AK13 predicts that AgSrSCl (P4/nmm) (-2.4% [001] uniaxial strain) has a calculated electronic band gap of 2.40 eV.
DFT-r2SCAN predicts that NiRu2Y3 (P4/mmm) ((110) biaxial strain, ε = +2%) has a minimum optical phonon frequency ω_min at the Γ point (imaginary modes negative) of 60.85 cm-1.
DFT-r2SCAN gives AlCu2Ta (P4/mmm) (lattice fixed to that of TaRh2Al) (remark: without LO-TO splitting) a highest optical phonon frequency at Γ of 268 cm-1.
vdW-DF3-opt2 predicts that In5As4Sb (I-4m2) has a calculated electronic band gap of 0.00 eV.
Hartree-Fock gives Cd2TlBO3BrCl (R3) a c33 of 24.79 GPa, a c44 of 4.37 GPa, a VRH Poisson's ratio of 0.329, a polycrystalline longitudinal sound velocity of 3.092 km s⁻¹, a polycrystalline shear wave velocity of 1.561 km s⁻¹ and a Debye temperature Θ_D from the average sound velocity of 170.6 K.
revM06 gives Al3GaAsSb3 (P3m1) (+1.2% [0001] uniaxial strain) a volume per atom of 27.4 A^3/atom.
DFT-HSE06 gives AuNaRb2O (P4/mmm) a volume per atom of 29.4 A^3/atom.
DFT-HSE06 predicts that FeCrW2 (Fm-3m) has a magnetization M of 0.58 μB per atom.
HSEsol predicts that Ni2CaMgP2 (P-3m1) has a DOS near E_F (about ±0.2 eV) of 0.287 states/eV per atom.
DFT-r2SCAN gives InAgSe2O8 (C2/m) a minimum optical phonon frequency ω_min at the Γ point (imaginary modes negative) of 40.42 cm-1, an average κ_L at room temperature of 1.115 W m-1 K-1 and a directionally averaged lattice thermal conductivity at room temperature without isotope scattering of 1.116 W m-1 K-1.
DFT-PBEsol gives Cu2NaKSe2 (P-3m1) a polycrystalline shear modulus in the Voigt-Reuss-Hill approximation of 24.27 GPa, a Young's modulus (Voigt–Reuss–Hill average) of 61.08 GPa, a c11 of 119.2 GPa, a c12 of 49.37 GPa, a c13 of 15.98 GPa and a c33 of 42.37 GPa.
HISS+SOC gives Ga3AsSb2 (P3m1) (at a pressure of 2 GPa) (remark: doubtful) a calculated electronic band gap of 0.20 eV.
DFT-r2SCAN gives Ti3SnC2Ge2 (Pmm2) (remark: doubtful: it relaxed to a cell whose proportions differ from the given one's by over 8%) a volume per atom of 18.5 A^3/atom.
DFT-PBEsol predicts that NiRh3La2 (R-3m) has a bulk elastic modulus of 146 GPa.
WC predicts that Al2CO (R-3m) (at 12 GPa) has a calculated electronic band gap of 0.76 eV.
DFT-PBEsol predicts that magnesium telluride (F-43m) (-1% [001] uniaxial strain) has a volume per atom of 33.3 A^3/atom. As measured, unstrained MgTe (P63mc) has a volume of 32.42 Å³/atom (diffraction).